DFT results

The (101) surface of Mg2Ni (I4/mcm) (4.0 Å film) was studied in LDA (remark: doubtful), where its density of states within about 0.2 eV of the Fermi level equals 0.512 states/eV per atom.

A neutral vacant nitrogen site (Va_N) in Mg3ZnN (R-3m) (40 atoms per supercell, pure elements as reference) was studied in PET-OMAD-S (machine-learned potential), where its formation energy equals 1.30 eV.

Within LDA, Sc2AlN3 (C2/m) is found to have a volume of 10.1 Å³ per atom.

Experimentally, TiFe2Sn (Fm-3m) has a volume of 14.01 Å³/atom (diffraction). Within PBE, Heusler TiFe2Sn is found to have a volume of 14.0 Å³ per atom.

Hf2TiSnS4Se4 (Cm) was studied in PBE+D3(BJ), where its formation energy equals -1.13 eV per atom.

Within PBE, the (100) surface of Al6P3Sb2As (C2) (18.4 Å film) is found to have a calculated smallest direct gap of 0.771 eV.

KO3Br (11-20) (R3m) (8.9 Å slab) was studied in PBEsol+D3, where its electron affinity equals 2.34 eV.

FePtNi (100) (Imm2) (4.0 Å slab) was studied in PBE, where its density of states within about 0.2 eV of the Fermi level equals 1.105 states/eV per atom, its spin polarisation near the Fermi level equals -63.70 % and its largest spin moment on one atom equals 3.092 μB.

Within PBE, Hf3C2N (001) (Immm) (19.4 Å slab) (remark: doubtful: it includes the strain energy of another functional's geometry) is found to have a surface energy of 4.08 J/m².

Bi substituting for Ge in BeGeAs2 (R3m) (1 in 7) was studied in PBEsol (remark: doubtful: it includes the strain energy of another functional's geometry), where its substitution energy equals 1.21 eV.

Within r2SCAN, Ti4Ta2MoWSi8 (Amm2) is found to have a formation energy of -0.33 eV per atom.

Within PBE, In4Al2PAs5 (Cm) is found to have a calculated band gap of 0.18 eV.

In2AlPSb2 (P3m1) was studied in PET-MAD-S 1.6 (machine-learned potential), where its shear modulus (Hill average) equals 23.32 GPa, its Young's modulus (Hill average) equals 60.79 GPa, its elastic constant C11 equals 80.70 GPa, its elastic constant C12 equals 34.04 GPa, its elastic constant C13 equals 33.13 GPa and its elastic constant C33 equals 104.5 GPa.

Within PBEsol, SnGeSSe (R3m) (remark: doubtful: it relaxed to a cell whose proportions differ from the given one's by over 8%) is found to have a volume of 22.7 Å³ per atom.

Ga2AlSb3 (Imm2) was studied in r2SCAN, where its volume equals 29.1 Å³ per atom.

Within HSE06, a freestanding sheet of WTe2 (tungsten telluride) is found to have a calculated widest gap near the Fermi level of 1.761 eV and a calculated gap between filled and empty levels of 1.761 eV.